Crystal & Symmetry & Case & Functional & Remark & Result & measured \\
\hline
YbFe2O4 & #166 & - & r2SCAN+D3 & - & formation energy -2.26 eV/atom & - \\
rocksalt CaTe & #225 & - & PBEsol & - & lattice constant a 6.298 Å & a = 6.34 Å (rock-salt, 298 K) \\
half-Heusler TiCoSb & - & - & vdW-DF3-opt2 & - & formation energy -0.67 eV/atom & - \\
BiO(IO3) & #29 & - & revPBE & - & volume 16.8 Å³/atom & volume = 14.96 Å³/atom (296 K, diffraction) \\
CsCeCdSe3 & #63 & - & BLYP & - & spin moment of Ce 1.02 μB & - \\
Nb & - & - & PET-OMat, Reuss's bound at 300 K, on a structure that the potential relaxed and DFT didn't & - & bulk modulus 166 GPa & bulk modulus = 170 GPa (bcc) \\
KBH4 & P42/nmc & - & r2SCAN & - & lattice constant a 4.684 Å; lattice constant c 6.568 Å & a = 4.684, c = 6.571 Å (diffraction) \\
Ba3Ho2P4S16 & #60 & - & r2SCAN0 & 4f levels left out & theoretical band gap 4.39 eV & - \\
zincblende SiC & - & - & r2SCAN & - & elastic constant C33 414 GPa; elastic constant C44 261 GPa; elastic constant C66 261 GPa & C44 = 256 GPa (zinc blende (3C, beta), quoted earlier experiment) \\
rocksalt LiCl & - & - & optB88-vdW & - & TO phonon at Γ 194 cm⁻¹ & zone-centre TO phonon = 191 cm⁻¹ (infrared reflectivity oscillator fit) \\
L21 Co2MnGe & - & - & optB86b-vdW & - & formation energy -0.25 eV/atom & formation enthalpy = -126.4 kJ/mol (powder, 298 K, high-temperature direct synthesis calorimetry) \\
MnGa4 & #229 & - & MS2 & in its own antiferromagnetic order & net magnetic moment 0.00 μB/atom & - \\
Cr2SiO4 & #70 & - & r2SCAN+D3 & D3 may have made this false; in its own antiferromagnetic order & net magnetic moment 0.00 μB/atom & - \\
rock-salt CaSe & Fm-3m & on the r2SCAN+rVV10 structure & r2SCAN+rVV10's gap plus its shift to 300 K, by r2SCAN's harmonic phonons, and in part a learned potential's expansion of a structure that it relaxed and DFT didn't & - & theoretical band gap 2.33 eV & band gap = 3.85 eV (NaCl type, single crystal, 2 K, indirect, X conduction band to Gamma valence band) \\
Ba3NiTa2O9 & #164 & - & BLYP & - & formation energy -2.83 eV/atom & - \\
cubic KTaO3 & - & - & PBEsol & of the electrons alone, at long wavelengths & refractive index 2.34; birefringence 0.000 & refractive index = 2.24 (cubic perovskite, at 633 nm, 298 K) \\
alpha-Al2O3 & #167 & - & revTPSS & - & bulk modulus 242 GPa & bulk modulus = 251 GPa (corundum) \\
Na2B8O13 & P21/c & - & PET-OMat (a learned potential that was trained on PBE), at its own relaxed structure and not DFT's & - & formation energy -2.41 eV/atom & formation enthalpy = -1413.2 kcal/mol (298 K) \\
pyrite-type MnSe2 & - & on the r2SCAN structure & LC-ωPBE & - & theoretical least direct gap 6.62 eV & - \\
chalcopyrite AgGaSe2 & #122 & - & rev-vdW-DF2 & - & lattice constant a 6.003 Å; lattice constant c 11.179 Å & a = 5.96 Å \\
δ-NbN & - & - & AM05 & - & lattice constant a 4.373 Å & a = 4.4 Å (fcc) \\
PbFeO(BO3) & #62 & - & PBE & - & elastic constant C33 100 GPa; elastic constant C44 57.4 GPa; elastic constant C66 31.4 GPa & - \\
rock-salt LaSe & Fm-3m & - & LAK & - & formation energy -2.10 eV/atom & formation enthalpy = -398.5 kJ/mol (298 K) \\
NdB6 & #221 & - & PBE0 & - & elastic constant C33 489 GPa; elastic constant C44 65.3 GPa; elastic constant C66 65.3 GPa & C44 = 59 GPa (single crystal, 200 K, ultrasonic) \\
Nb2CAs MAX phase & - & - & SCAN & - & lattice constant a 3.327 Å; lattice constant c 11.898 Å & a = 3.324 Å (powder, X-ray diffraction) \\
CaZn2N2 & #164 & - & BEEF-vdW & - & formation energy -0.35 eV/atom & - \\
ZrSe3 & #11 & on the r2SCAN+rVV10 structure & LAK & - & theoretical band gap 0.87 eV & optical gap = 1.25 eV (ZrSe3 type) \\
CdI2-type NiTe2 & - & - & r2SCAN+rVV10, corrected for spin-orbit coupling & - & formation energy -0.24 eV/atom & formation enthalpy = -21 kcal/mol (298 K) \\
MgCu2 & #227 & - & vdW-DF2 & - & formation energy -0.18 eV/atom & formation enthalpy = -33.55 kJ/mol (calorimetry) \\
ErPt2 Laves phase & - & - & rVV10 & - & formation energy -1.07 eV/atom & formation enthalpy = -323.3 kJ/mol (powder, direct synthesis calorimetry) \\
weissbergite (TlSbS2) & #2 & - & HSE06 & - & lattice constant a 6.306 Å; lattice constant b 6.633 Å; lattice constant c 11.869 Å; cell angle α 101.42 degrees; cell angle β 97.24 degrees; cell angle γ 105.17 degrees & a = 6.123, b = 6.293, c = 11.838 Å (on the paper's own axes) \\
MgIn2S4 & Imma & - & HSE06 & - & volume 22.1 Å³/atom & MgIn2S4 (Fd-3m): volume = 21.80 Å³/atom (diffraction) \\